fluorite-type CoSi₂(111) surface, thickness t = 12.4 Å; DFT (PBEsol); electron work function: 4.98 eV; vs experiment: CoSi2 (Fm-3m): work function 4.4 eV
MoS₂, Br substitutional on S (Br(S)) in a sheet, 1-in-24 replacement; DFT (PBEsol) (remark: doubtful); electron work function: 4.15 eV
Nb(110) surface (Im3̄m), thickness t = 9.4 Å; DFT (PBE); electron work function: 4.51 eV; vs experiment: work function 4.63 eV ((110) face)
ZrTiN₂(112̄0) surface (P6̄m2), thickness t = 4.6 Å; DFT (PBE); electron work function: 3.48 eV
Ni3Sn-type Ti₃In(0001) surface, thickness t = 4.7 Å; revPBE; electron work function: 3.72 eV
MnBiInTe₄ (R3m), two-dimensional crystal, layer number N = 1; DFT-LDA (remark: doubtful); electron work function: 5.16 eV
PtAu, (110) film, about 12 Å thick ({100} on the underlying cubic axes), with Pd for the outermost Au; DFT (PBE); electron work function: 5.35 eV
Nb₂Mo₃(010) surface (C2/m), thickness t = 13.5 Å; DFT (r2SCAN); electron work function: 4.47 eV
FeMoAs₂(100) surface (Pmn2₁), thickness t = 10.0 Å; DFT (r2SCAN); electron work function: 4.54 eV
Re₃Ir(100) surface (I4/mmm), thickness t = 7.7 Å; r²SCAN+rVV10; electron work function: 4.97 eV
CdSiSeTe₂ (R3m), two-dimensional crystal, layer number N = 1; optB88-vdW (remark: doubtful); electron work function: 4.74 eV
SnGe(112̄0) surface (P6₃/mmc), thickness t = 6.2 Å; DFT-LDA; electron work function: 4.53 eV
MnAlGe, (100)-oriented film, approximately 10 Å thick, with Cr on the outermost Mn sites; vdW-DF2; electron work function: 4.43 eV
NbS2, Te substituting for S in a sheet, 1 in 24; PW91 (remark: doubtful); electron work function: 5.13 eV
HfTiSi2 (Pmn21), (100) surface, 3.7 Å film; rSCAN; electron work function: 4.26 eV
MnRhP₄(110) surface (P2/m), thickness t = 7.3 Å; DFT (PBE) (remark: doubtful); electron work function: 4.99 eV
WSeTe, Sb substituting for W in a sheet, 1 in 12; DFT (PBEsol) (remark: doubtful); electron work function: 4.91 eV
NbVN₂(112̄0) surface (P6̄m2), thickness t = 7.2 Å; DFT (PBE); electron work function: 4.04 eV
GeSb₂Se₂Te₂(101̄1) surface (R3̄m), thickness t = 7.1 Å; DFT (PBEsol); electron work function: 4.56 eV
TiPtSi₂, (010)-oriented film, approximately 11 Å thick, indexed in the unit cell of the ordered structure; DFT (PBEsol); electron work function: 4.05 eV
NbN, (101̄0)-oriented film, approximately 10 Å thick, with Ta on the outermost Nb sites; DFT (r2SCAN); electron work function: 4.18 eV
2H-AgCoO₂(112̄0) surface (P6₃/mmc), thickness t = 4.3 Å; DFT (PBEsol); electron work function: 4.63 eV
rock salt YS(001) surface (Fm3̄m), thickness t = 16.6 Å; PBE+SOC; electron work function: 2.40 eV
FeSe, two-dimensional crystal; WC; electron work function: 4.37 eV